Ga2Ni4Ti3 (0001) [P-3m1], non-spin-polarized | DFT-r2SCAN | surface energy 1.98 J/m²
CCPSe [C2] | r2SCAN+rVV10 | barrier to sliding 1.21 meV/Å² | barrier to sliding, at the harder gap if there are two 1.21 meV/Å²
CdO6Sb2 [P-31m] | DFT-HSE06 | theoretical least direct gap 3.84 eV
NbRe (111) [Cmmm] | DFT-r2SCAN | work function 4.53 eV
(H3O)4RhHfF12 [P-1] | r2SCAN+rVV10 | shear modulus 10 GPa | Young's modulus 25 GPa
Sc5Sb4Se [Immm], (010) surface | r2SCAN+rVV10 | work function 3.93 eV
Au2BaPt3 (21-31) [P6/mmm] | DFT-r2SCAN | work function 4.28 eV
Cr3Si-type Nb3Rh | r2SCAN+rVV10 | volume 16.9 Å³ per atom [experiment: volume 16.73 Å³/atom (diffraction)]
CoSn-type PtTl | r2SCAN+rVV10 | formation energy -0.15 eV per atom
GdFeO3-type O3SmTi | r2SCAN+U | volume 12.1 Å³ per atom
Bi3S3Se [P21/m] | r2SCAN+rVV10 | theoretical band gap 0.00 eV
Ir3Si2Th [P6/mmm] | r2SCAN+rVV10 | net magnetic moment 0.00 μB per atom
cubic disodium tungstate | DFT-r2SCAN | formation energy -2.34 eV per atom [experiment: formation enthalpy -1547 kJ/mol, or -2.291 eV/atom (cubic, 298 K)]
Al4NiZn (001) [I4/mcm], non-spin-polarized | DFT-r2SCAN | work function 4.29 eV
niobium disulphide [P-6m2] | rev-vdW-DF2 | exfoliation energy 25.81 meV/Å²
α-cadmium monouranate | DFT-r2SCAN | volume 12.6 Å³ per atom [experiment: CdUO4 (Cmmm): volume 14.09 Å³/atom (diffraction)]
CoO6Pt3 [Cmmm] | r2SCAN+U | volume 11.2 Å³ per atom
bcc elemental iron [Im-3m] | DFT-r2SCAN | mean energy of a set of vacancies 2.01 eV
niobium(II) sulfide [P-6m2] | r2SCAN+rVV10 | shear modulus 108 GPa | Young's modulus 274 GPa
Bi3Sb [R-3m] | r2SCAN+rVV10 | net magnetic moment 0.00 μB per atom
Sc8MgTi9B36 [R-3m] | DFT-r2SCAN | shear modulus 232 GPa | Young's modulus 516 GPa
Ca16IrO32Si7 [Cm] | DFT-r2SCAN | shear modulus 48 GPa | Young's modulus 124 GPa
orthorhombic lanthanum dititanate [Cmc21] | DFT-HSE06 | net magnetic moment 0.00 μB per atom
Ni5ZrO4(BO3)2 [Pnma] | DFT-r2SCAN | density 5.39 g/cm³ | energy above competing phases 3 meV/atom | cohesive energy 5.86 eV/atom